DFT results

Task: estimate the LAK result for W2Mo2NbCrC6 [Cm] ((001) biaxial strain, ε = -2.4%).
Answer: near-Fermi-level density of states (DOS, window half-width ≈ 0.4 eV) 0.314 states/eV per atom

Q: What does GGA-PBEsol give for Ge3Sn4 [P-3m1]?
A: The V/N is 24.2 A^3/atom.

Q: What does r²SCAN give for magnesium tantalum oxide (Mg2TaO3) [C2/m]?
A: The V/N is 9.9 A^3/atom.

Q: What does HSE06+D3 give for CSe2 [Pbcn]?
A: The computed lowest direct bandgap is 3.142 eV and the direction-averaged hole mass m_h (harmonic mean) is 0.935 mₑ.

Q: What does r²SCAN+SOC give for ordered In0.8Ga0.2Sb [I-4]?
A: The V/N is 33.9 A^3/atom.

Q: What does DFT-LDA give for W2ReS4Se2 [Cm]?
A: The computed electronic band gap is 0.00 eV.

Q: What does HSE06+D3(BJ) give for As3SeS2Cl3 [P1] (P1 atomic arrangement with 40% mixed pairs) (remark: doubtful: it includes the strain energy of another functional's geometry)?
A: The configurational energy (R3 ordering taken as zero) is 78.92 meV atom⁻¹.

Q: What does mBEEF give for MgCo2Pb intermetallic [P4/mmm]?
A: The computed electronic band gap is 0.00 eV.

Task: estimate the MS1 result for C14 Laves phase TiCr2 ((0001) biaxial strain, ε = -1%).
Answer: near-Fermi-level density of states (DOS, window half-width ≈ 0.4 eV) 0.727 states/eV per atom, strain energy per atom 2.896 meV atom⁻¹ and half-trace of the in-plane stress tensor (compression negative) -3.207 GPa

Q: What does r²SCAN give for aluminum silicide (Al6Si5) [R-3c]?
A: The direction-averaged hole mass m_h (harmonic mean) is 0.363 mₑ.

Q: What does r²SCAN give for FePt2Ni intermetallic [P4/mmm] ((001) biaxial strain, ε = +0.75%)?
A: The out-of-plane strain normal to (001) is -0.874 %.

Task: estimate the r²SCAN result for Rb3KCd2Pb2 intermetallic [Pm] (remark: doubtful: the gap is so narrow that the bands may be inverted).
Answer: m_e* 0.63 mₑ

Task: estimate the r²SCAN result for stannite-type Cu2HgSnSe4 ((001) biaxial strain, ε = +2.4%).
Answer: power reflection coefficient at 589 nm 26.64 %, refractive index at 589 nm 2.611, extinction coefficient at 589 nm 1.095, refractive index at 193 nm 2.087 and extinction coefficient at 193 nm 1.703

Q: What does HSE06+D3(BJ) give for C6H8N2O3 [C2/c] (under an applied pressure of 6 GPa)?
A: The computed electronic band gap is 4.28 eV.

Task: estimate the GGA-PBEsol result for Fe7Co3PdNi3 [P4mm] (+5.4% shear strain between [001] and [100]).
Answer: average nearest-neighbor distance 2.416 Å, shortest Pd–neighbor distance in the first coordination shell 2.582 Å and maximum distance from Pd to its first-shell neighbors 2.709 Å

Q: What does HSE give for barium magnesium molybdenum oxide (Ba2MgMoO6) [Fm-3m]?
A: The V/N is 13.2 A^3/atom.

Q: What does r²SCAN give for rock-salt SnSe [Fm-3m] (+1.5% biaxial strain in the (111) plane)?
A: The strain energy per atom is 2.610 meV atom⁻¹ and the half-trace of the in-plane stress tensor (compression negative) is 1.143 GPa.

Q: What does CHGNet 0.3.0+D3(BJ) (machine-learned potential) give for Ga3AlTeSe3 [P3m1] ((0001) biaxial strain, ε = +1.5%)?
A: The strain energy per atom is 2.914 meV atom⁻¹ and the half-trace of the in-plane stress tensor (compression negative) is 1.016 GPa.

Task: estimate the r²SCAN+SOC result for yttrium manganese ruthenium germanide (YMnRuGe2) [I-4m2].
Answer: net magnetic moment μ 0.56 μB/atom

Task: estimate the r²SCAN result for Ni3Sb2 [Ibam] (-1% biaxial strain in the (001) plane).
Answer: near-Fermi-level density of states (DOS, window half-width ≈ 0.2 eV) 0.461 states/eV per atom, strain energy per atom 2.027 meV atom⁻¹ and half-trace of the in-plane stress tensor (compression negative) -2.127 GPa

Q: What does LAK give for NiAu3In intermetallic [I4mm]?
A: The near-Fermi-level density of states (DOS, window half-width ≈ 0.2 eV) is 0.487 states/eV per atom.

Q: What does HSE give for SnC2N2Te2 [P-1]?
A: The computed electronic band gap is 2.29 eV.

Q: What does GGA-PBEsol give for tantalum germanide (TaGe2) [Pnma]?
A: The V/N is 16.6 A^3/atom.
Experiment gives TaGe2 (P6222) a volume of 15.79 Å³/atom (diffraction).

Task: estimate the TM result for barium scandium manganese oxide (Ba3ScMn2O9) [P-3m1].
Answer: net magnetic moment μ 0.00 μB/atom